Computed values

According to PBEsol, γ-Si3N4 (Fd-3m) (+1.8% shear strain between [001] and [110]) has a strain energy Es of 2.780 meV per atom and a shear stress of 5.967 GPa.

At the HSE06 level, orthorhombic intermetallic RbNaAuBi (Ama2) (remark: doubtful) shows an orientationally averaged effective hole mass (harmonic average) of 0.549 m_0.

At the PBEsol level, orthorhombic LiCd2InTe2Se2 (Fmm2) shows a bulk modulus K of 36 GPa.

According to PET-MAD-S 1.6 (machine-learned potential), orthorhombic intermetallic BaPtCd (Cmcm) has a volume of 28.5 Å³/atom.

At the HSE06 level, tetragonal intermetallic Ba2RuRhPb2 (P-4m2) shows a volume of 29.8 Å³/atom.

Experiment gives Al2Se3 (Cc) a volume of 24.63 Å³/atom (diffraction). According to SevenNet-l3i5 (machine-learned potential), orthorhombic aluminum selenide (Al2Se3) (Imm2) has a volume of 26.0 Å³/atom.

At the r2SCAN level, tetragonal indium aluminum arsenide (InAl3As4) (I-42m) shows a softest optical mode frequency at q = 0 (negative if unstable) of 84.25 1/cm, a directionally averaged lattice thermal conductivity κL at 300 K of 27.90 W/mK, a lattice contribution to the thermal conductivity normal to the c axis at 300 K of 29.27 W/mK, a lattice thermal conductivity κL along c at 300 K of 25.15 W/mK and an isotopically pure lattice thermal conductivity κ_pure at 300 K, averaged over x, y and z of 27.98 W/mK.

According to PBEsol, tetragonal hafnium tantalum nitride (HfTa2N) (P4/nmm) (at 6 GPa) has a volume of 14.5 Å³/atom.

At the r2SCAN level, orthorhombic intermetallic WPt (Amm2) shows a computed VBM–CBM gap of 0.00 eV.

At the LDA level, cubic tin carbide (Sn7C) (P-43m) shows a volume of 27.8 Å³/atom.

At the SevenNet-0 (machine-learned potential) level, YSi2 (P6/mmm) (+1.2% shear strain between [0001] and [1-100]) (remark: without LO-TO splitting) shows an ω_max(Γ) of 314 1/cm.

In experiments on unstrained MoB (α, I41/amd), the band gap is 0 eV (metallic, no gap). At the optB86b-vdW level, alpha-MoB (+2.25% shear strain between [110] and [001]) shows a computed VBM–CBM gap of 0.00 eV.

In the lab, ZnS (F-43m) shows a bulk modulus of 77.6 GPa (zincblende). According to AFQMC, zinc-blende ZnS (F-43m) has a bulk modulus K of 85 GPa.

At the r2SCAN level, trigonal zirconium titanium nickel silicide (ZrTi2Ni3Si3) (P3m1) (+1.5% biaxial strain in the (0001) plane) (remark: without LO-TO splitting) shows an ω_max(Γ) of 360 1/cm.

According to GW (G₀W₀@HSE06), La2SSeH2 (P-3m1) has a computed minimum direct energy gap of 3.543 eV.

At the PBEsol level, tetragonal calcium silver gallium sulfide (CaAg2GaS4) (I-42m) (remark: without LO-TO splitting) shows an ω_max(Γ) of 346 1/cm.

At the PBEsol level, monoclinic In2GaAlP3Bi (Cm) shows a volume of 25.3 Å³/atom.

At the HSE06 level, Ba2Zn2SiGe (P-6m2) (on the lattice of Ba2Zn2SiSn) shows a computed VBM–CBM gap of 0.00 eV.

At the r2SCAN level, Mg2HgZnS4 (R3m) (remark: without LO-TO splitting) shows an ω_max(Γ) of 389 1/cm.

At the BLYP level, rhombohedral rubidium gold chloride (Rb2AuCl) (R-3m) shows a ΔHf of -1.35 eV per atom.

At the PET-OMAD-S (machine-learned potential) level, tetragonal barium magnesium phosphide (BaMg2P2) (I4/mmm) (remark: without LO-TO splitting) shows an ω_max(Γ) of 343 1/cm.

At the HSE06 level, tetragonal intermetallic Ag5Y (P4/mmm) shows a bulk modulus K of 77 GPa.

At the PBEsol level, trigonal In4Al2AsP5 (P3m1) (remark: doubtful) shows a static dielectric constant of 13.2.

Experimentally, unstrained CaF2 (Fm-3m) has a band gap of 12.0 eV (298 K). According to GLLB-SC, cubic CaF2 (+0.75% uniaxial strain along [110]) has a computed VBM–CBM gap of 12.96 eV.